Computed values

Compound & Space group & Case & Theory & Remark & Result & measured \\
\hline
Ba$_3$ZrTi$_2$O$_9$ & P4mm & -1.2% [100] uniaxial strain & rigid-ion Morse (force field) & doubtful & E(ε) − E(0) 1.402 meV/atom; stress along the uniaxial loading direction (positive for tension) -2.833 GPa & - \\
SnZrGe$_2$Se$_8$ & Pmm2 & - & PBE+D3(BJ) & - & D(E) averaged from about 0.4 eV below to about 0.4 eV above E$_F$ 0.458 states/eV per atom & - \\
caesium hexachlorogermanate & Fm-3m & - & PBE & doubtful & direction-averaged hole mass m$_h$ (harmonic mean) 2.508 m0 & - \\
ZrMoS$_4$ & P2/m & P = 2 GPa & GFN1-xTB (tight binding) & doubtful: it relaxed to a cell whose proportions differ from the given one's by over 8% & calculated E$_{gap}$ 0.00 eV & - \\
germanium(IV) selenide & I-42d & - & PBE & - & a 6.065 Å; c-axis length 9.644 Å; calculated density 4.317 g/cm^3; average nearest-neighbor distance ⟨d$_{NN}$⟩ 2.402 Å & a = 5.731, c = 9.691 Å (powder X-ray diffraction); GeSe2 (amorphous): density = 4.16 g/cm³ (293 K) \\
TiNbO$_4$ & P-4m2 & P = 7.5 GPa & PBE & - & a 3.450 Å; c-axis length 5.074 Å; calculated density 5.629 g/cm^3; average nearest-neighbor distance ⟨d$_{NN}$⟩ 1.963 Å; minimum first-shell coordination distance d$_{min}$ of O 1.962 Å; d$_{max}$ from O to its first coordination shell 1.964 Å & - \\
Ti3Mn3InAs & Amm2 & - & PBEsol & doubtful & D(E) averaged from about 0.2 eV below to about 0.2 eV above E$_F$ 0.800 states/eV per atom; spin polarization near the Fermi level -20.54 %; largest local magnetic moment (spin contribution) 2.365 μ_B & - \\
GaAl$_5$P$_6$ & P3m1 & - & PBEsol & - & calculated E$_{gap}$ 1.60 eV & - \\